Calculated properties

## ZnSbAs in P3m1, #156
DFT-PBEsol results
bulk modulus B0: 69 GPa

## VNb7 in P4/mmm, #123
DFT-PBEsol results
bulk modulus B0: 182 GPa

## KMn4As3 in P4/mmm, #123
PET-OMat-S (machine-learned potential) results
remark: doubtful: it relaxed to a cell whose proportions differ from the given one's by over 8%
bulk modulus B0: 42 GPa

## Cs2SnCl4I2 in I4/mmm
DFT-r2SCAN results
bulk modulus B0: 11 GPa

## Sr4CaCu in P4/mmm, #123
PET-OMAD-S (machine-learned potential) results
bulk modulus B0: 16 GPa

## K3Rb3H4Cl2 in C2, #5
HISS results
bulk modulus B0: 14 GPa

## AgMnSnSe4 in Imma
DFT-PBEsol results
bulk modulus B0: 59 GPa

## SbGaO3 in Pm-3m
MACE-MPA-0 (machine-learned potential) results
bulk modulus B0: 182 GPa

## CaLuSeS in P4mm, #99
DFT-r2SCAN results
bulk modulus B0: 77 GPa

## iron diboride in P6/mmm, #191
SevenNet-0 (machine-learned potential) results
bulk modulus B0: 245 GPa

## MnGaSi in Pnma, #62
DFT-PBEsol results
bulk modulus B0: 187 GPa

## lithium metaplumbate in Cmc21, #36
MACE-MPA-0 (machine-learned potential) results
bulk modulus B0: 60 GPa

## L12 LaSn3 in Pm-3m
MACE-MPA-0 (machine-learned potential) results
bulk modulus B0: 52 GPa
experiment: bulk modulus 51.5 GPa (295 K, from elastic constants of the neutron phonon dispersion)

## CoFeAs in F-43m, #216
DFT-PBEsol results
remark: doubtful: the cell is unstable against strain in DFT
bulk modulus B0: 190 GPa

## LiAg2NbSe4 in P-42m, #111
AM05 results
bulk modulus B0: 19 GPa

## V3MoC4 in P4/mmm, #123, in the V3CrC4 lattice
MACE-MPA-0 (machine-learned potential) results
bulk modulus B0: 445 GPa